When PbCaS$_{2}$ (R-3m, no. 166) is calculated with r2SCAN-L, the computed direct gap E$_{g}$,dir is 2.083 eV.
We ran r2SCAN on beta-Y$_{2}$Si$_{2}$O$_{7}$ and found that its crystallographic density D$_{x}$ is 4.007 g/cm^3, its mean NN distance is 1.740 Å, its cell parameter a is 6.885 Å, its unit-cell edge length b is 8.991 Å, its cell parameter along the c axis is 4.733 Å and its ∠(a, c) of the conventional cell is 101.8 degrees. Measurements on it find a density of 4.05 g/cm³ (keiviite, monoclinic, thortveitite group) and a = 6.875, b = 8.97, c = 4.721 Å (powder diffraction, on the paper's own axes).